Compound  Space group  measured  Functional  Remark  Result
Co3Ir  P21/m  -  r²SCAN  -  max. atomic moment 2.01 Bohr magnetons; volume magnetization μ0M 1.50 T; abs((N_↑ − N_↓)/(N_↑ + N_↓)) at EF 41 %; magnetic energy difference ΔE = E_other − EFM (lowest-energy other order) 37.3 meV per magnetic atom
Ba4CuNiTi2O12  Cm  -  r²SCAN  the magnetic order is undecided  max. atomic moment 0.41 Bohr magnetons; volume magnetization μ0M 0.04 T; magnetic energy difference ΔE = E_other − EFM (lowest-energy other order) 0.0 meV per magnetic atom
BBa12Ca7Mo8O48Sr4  P1  -  HSE06  the magnetic order is undecided  max. atomic moment 0.47 Bohr magnetons
Hf4NaP7U2  P-6m2  -  r²SCAN  the magnetic order is undecided  max. atomic moment 2.07 Bohr magnetons; volume magnetization μ0M 0.00 T; abs((N_↑ − N_↓)/(N_↑ + N_↓)) at EF 0.00 %; magnetic energy difference ΔE = E_other − EFM (lowest-energy other order) -1.9 meV per magnetic atom
CrSi2P4  R3m  -  r²SCAN  -  max. atomic moment 1.83 Bohr magnetons; volume magnetization μ0M 0.00 T; magnetic energy difference ΔE = E_other − EFM (lowest-energy other order) -106.8 meV per magnetic atom
CoReSi  Pnma  -  r²SCAN  the magnetic order is undecided  max. atomic moment 0.28 Bohr magnetons; volume magnetization μ0M 0.06 T; abs((N_↑ − N_↓)/(N_↑ + N_↓)) at EF 39 %; magnetic energy difference ΔE = E_other − EFM (lowest-energy other order) 0.0 meV per magnetic atom
Ag2Nb7O19  C2  -  r²SCAN  the magnetic order is undecided  max. atomic moment 0.36 Bohr magnetons; volume magnetization μ0M 0.00 T
Li5Nb8O16  P-3m1  -  r²SCAN  the magnetic order is undecided  max. atomic moment 0.09 Bohr magnetons; volume magnetization μ0M 0.04 T; abs((N_↑ − N_↓)/(N_↑ + N_↓)) at EF 22 %
IrNi  I41/amd  -  r²SCAN  the magnetic order is undecided  max. atomic moment 0.22 Bohr magnetons; volume magnetization μ0M 0.00 T; abs((N_↑ − N_↓)/(N_↑ + N_↓)) at EF 0.00 %; magnetic energy difference ΔE = E_other − EFM (lowest-energy other order) -1 meV per magnetic atom
Ti15IrO32  C2  -  r²SCAN+U  the magnetic order is undecided  max. atomic moment 0.44 Bohr magnetons; volume magnetization μ0M 0.02 T; magnetic energy difference ΔE = E_other − EFM (lowest-energy other order) 0.0 meV per magnetic atom
Mn2Pa  Fd-3m  -  r²SCAN  -  max. atomic moment 2.77 Bohr magnetons; volume magnetization μ0M 0.96 T; abs((N_↑ − N_↓)/(N_↑ + N_↓)) at EF 41 %
copper(II) chloride  Pnnm  CuCl2 (monoclinic layered, C2/m): ordered moment 0.5 μB (for Cu, 2 K, neutron powder diffraction)  r²SCAN+rVV10  -  max. atomic moment 0.57 Bohr magnetons; volume magnetization μ0M 0.00 T; magnetic energy difference ΔE = E_other − EFM (lowest-energy other order) -3 meV per magnetic atom
Cu3Mn2Pt2  C2/m  -  r²SCAN  -  max. atomic moment 3.94 Bohr magnetons; volume magnetization μ0M 0.00 T; abs((N_↑ − N_↓)/(N_↑ + N_↓)) at EF 0.00 %; magnetic energy difference ΔE = E_other − EFM (lowest-energy other order) -114 meV per magnetic atom
Sb2SiV4  I4/mcm  -  r²SCAN  -  max. atomic moment 1.49 Bohr magnetons; volume magnetization μ0M 0.00 T; abs((N_↑ − N_↓)/(N_↑ + N_↓)) at EF 0.00 %; magnetic energy difference ΔE = E_other − EFM (lowest-energy other order) -89 meV per magnetic atom
Ba3Nb2O9Pd  P-3m1  -  r²SCAN  -  max. atomic moment 1.30 Bohr magnetons; volume magnetization μ0M 0.00 T; magnetic energy difference ΔE = E_other − EFM (lowest-energy other order) -14 meV per magnetic atom
AsB4Mn10P  I422  -  r²SCAN  -  max. atomic moment 2.46 Bohr magnetons; volume magnetization μ0M 1.53 T; abs((N_↑ − N_↓)/(N_↑ + N_↓)) at EF 46 %; magnetic energy difference ΔE = E_other − EFM (lowest-energy other order) 26 meV per magnetic atom
CuNiPd4  P-3m1  -  r²SCAN  the magnetic order is undecided  max. atomic moment 1.15 Bohr magnetons; volume magnetization μ0M 0.00 T; abs((N_↑ − N_↓)/(N_↑ + N_↓)) at EF 0.00 %; magnetic energy difference ΔE = E_other − EFM (lowest-energy other order) -1 meV per magnetic atom
Co3Ni4  I4/mmm  -  r²SCAN  -  max. atomic moment 1.99 Bohr magnetons; volume magnetization μ0M 1.30 T; abs((N_↑ − N_↓)/(N_↑ + N_↓)) at EF 68 %; magnetic energy difference ΔE = E_other − EFM (lowest-energy other order) 43 meV per magnetic atom
Gd2MgO2Se2  R-3m  -  r²SCAN  -  max. atomic moment 6.87 Bohr magnetons; volume magnetization μ0M 0.00 T; magnetic energy difference ΔE = E_other − EFM (lowest-energy other order) -2.9 meV per magnetic atom
Ac2AlFeO6  R-3  -  r²SCAN+U  -  max. atomic moment 4.00 Bohr magnetons; volume magnetization μ0M 0.00 T; magnetic energy difference ΔE = E_other − EFM (lowest-energy other order) -15 meV per magnetic atom
Mn3N4Sc  I4/mmm  -  r²SCAN  the magnetic order is undecided  max. atomic moment 3.46 Bohr magnetons; volume magnetization μ0M 0.64 T; abs((N_↑ − N_↓)/(N_↑ + N_↓)) at EF 35 %; magnetic energy difference ΔE = E_other − EFM (lowest-energy other order) -52 meV per magnetic atom
GeMn5Si2  Cmcm  -  r²SCAN  -  max. atomic moment 3.36 Bohr magnetons; volume magnetization μ0M 1.60 T; abs((N_↑ − N_↓)/(N_↑ + N_↓)) at EF 6 %; magnetic energy difference ΔE = E_other − EFM (lowest-energy other order) 25 meV per magnetic atom
CoGaMg  P4/nmm  -  r²SCAN  -  max. atomic moment 1.00 Bohr magnetons; volume magnetization μ0M 0.00 T; abs((N_↑ − N_↓)/(N_↑ + N_↓)) at EF 0.00 %; magnetic energy difference ΔE = E_other − EFM (lowest-energy other order) -14 meV per magnetic atom
BiO6Ru2  P-31m  -  r²SCAN+rVV10  -  max. atomic moment 1.28 Bohr magnetons; volume magnetization μ0M 0.00 T; magnetic energy difference ΔE = E_other − EFM (lowest-energy other order) -40 meV per magnetic atom